DFT results

monoclinic ordered Rb₂Sn₁.₅Ge₀.₅SbBi (Cm) by HISS => V/N 38.4 Å3/atom
monoclinic AgZn₂AlS₃O (Cm) by GGA-PBEsol => V/N 17.7 Å3/atom
Zn5S3Te2 (C2) by MACE-MPA-0 (machine-learned potential) => G_VRH 25.97 GPa, E_Hill 67.31 GPa, highest Γ-point phonon frequency of the simulation cell 274.0 1/cm, Voigt-Reuss-Hill Poisson ratio ν_VRH 0.296, isotropic aggregate VP 4.330 km/s, S-wave velocity of the polycrystalline material 2.332 km/s
orthorhombic BaSr₂O₃ (Immm) by Hartree-Fock+SOC => θD from elastic constants 383.4 K
tetragonal Mg₂Y₆Ga₃Si (I4mm) by r²SCAN+SOC => DOS within ~0.4 eV of EF 0.604 states/eV per atom
tetragonal RbNa₂CuO₂ (I4mm) by GGA-PBEsol => me* 0.62 mₑ
hexagonal SrZnOS (P6₃mc) by PET-MAD-S 1.6 (machine-learned potential) => G_VRH 32.89 GPa, E_Hill 85.04 GPa, elastic modulus C11 116.3 GPa, elastic modulus C12 50.34 GPa, elastic modulus C13 48.00 GPa, elastic modulus C33 94.37 GPa
monoclinic Ag₃CuIn₂ (Pm), strained +1.5% in shear between [001] and [010] by r²SCAN => calculated bandgap energy 0.00 eV
orthorhombic ordered In₀.₅Ga₀.₅P₀.₅Sb₀.₅ (Pmn2₁) by SCAN+rVV10 (remark: doubtful: it includes the strain energy of another functional's geometry) => formation energy -0.18 eV atom⁻¹
monoclinic FeRu₂Co₃Ga₆ (C2/m) by GGA-PBEsol => V/N 12.2 Å3/atom
tetragonal SrScSb (I4/mmm) by r²SCAN => formation energy -0.96 eV atom⁻¹
hexagonal SrPtSb (P6̄m2) by GGA-PBEsol => V/N 26.1 Å3/atom
monoclinic In₃Al₃GaSbAs₆ (Cm) by GGA-PBEsol => formation energy -0.27 eV atom⁻¹
tetragonal BaCrNiAs₂ (I4̄m2), (100) biaxial strain, ε = +2.4% by PBEsol+DMFT => highest long-lived on-site d-electron moment in the paramagnetic (PM) phase 2.435 μB, largest instantaneous d-shell moment m_inst 3.069 μB
Ga3BP3Sb (Amm2) by HSE12s+SOC => calculated bandgap energy 1.41 eV
TlTaF6 (R-3m) by CAM-B3LYP+SOC => calculated lowest direct bandgap 9.225 eV
tetragonal Zn₃AgCu₂ (P4/mmm) by PET-OMAD-S (machine-learned potential) => formation energy -0.09 eV atom⁻¹
rhombohedral AgInSe₂ (R3̄m), (112̄0) biaxial strain, ε = +0.75% by r²SCAN => lowest zone-center optical phonon frequency (negative if imaginary) 26.19 1/cm
LaAg2Al2 (I4/mmm), -0.75% biaxial strain in the (110) plane by LDA => DOS within ~0.2 eV of EF 0.614 states/eV per atom, elastic strain energy 0.819 meV atom⁻¹, mean in-plane stress σ∥ (positive = tensile) -0.878 GPa
zinc blende BeSe (F4̄3m) by HSE => V/N 17.0 Å3/atom
Al3SiCN3 (Pm) by GGA-PBEsol => formation energy -1.15 eV atom⁻¹
α-SrSiO₃ (C2/c), (001) biaxial strain, ε = +3.6% by r²SCAN => first-shell Si bond distance (max.) 1.684 Å, strain perpendicular to the (001) plane -2.922 %
TaRuNiCu (Pmmm) by mBEEF => formation energy -0.23 eV atom⁻¹
hexagonal ordered W₀.₅Mo₀.₅S₂ (P6̄m2), (0001) biaxial strain, ε = +3% by r²SCAN+D3(BJ) => elastic strain energy 28.24 meV atom⁻¹, mean in-plane stress σ∥ (positive = tensile) 8.177 GPa
Mg2HfZr7Zn2 (I4mm), +3% uniaxial strain along [001] by GGA-PBEsol => V/N 21.0 Å3/atom
InBiSe (P21/m) by LDA => calculated bandgap energy 0.78 eV
orthorhombic LuMn₂Ge₂ (Fmmm) by GGA-PBEsol => DOS within ~0.4 eV of EF 0.565 states/eV per atom, spin polarisation near the Fermi level -9.73 %, largest on-site spin moment 1.964 μB; vs experiment: LuMn2Ge2 (I4/mmm): ordered moment 2.32 μB (polycrystal, for Mn, 2 K, neutron powder diffraction)
orthorhombic CdMnTe₂ (Pmm2), at the lattice parameters of CdZnTe₂ by MACE-MPA-0 (machine-learned potential) (remark: without LO-TO splitting) => highest optical phonon frequency at Γ 183 1/cm
Lu3Bi2SbO6 (C2/m) by r²SCAN => density ρ 9.276 g/cm^3, average distance from each atom to its closest neighbor 2.266 Å, lattice parameter a 5.928 Å, lattice constant b 10.27 Å, c-axis lattice parameter 7.108 Å, cell angle beta (conventional cell) 106.1 °
LuIn2Te2S2 (Cm) by GGA-PBEsol => DOS within ~0.2 eV of EF 0.325 states/eV per atom
rhombohedral LuInSe₂ (R3m) by PET-OMAD-S (machine-learned potential) => V/N 26.1 Å3/atom
orthorhombic ZrAlB₄ (Pmma), 2/2 SL by HSE => DOS within ~0.4 eV of EF 0.131 states/eV per atom, G_VRH 163.9 GPa, E_Hill 396.8 GPa, Voigt-Reuss-Hill Poisson ratio ν_VRH 0.210, isotropic aggregate VP 9.657 km/s, S-wave velocity of the polycrystalline material 5.850 km/s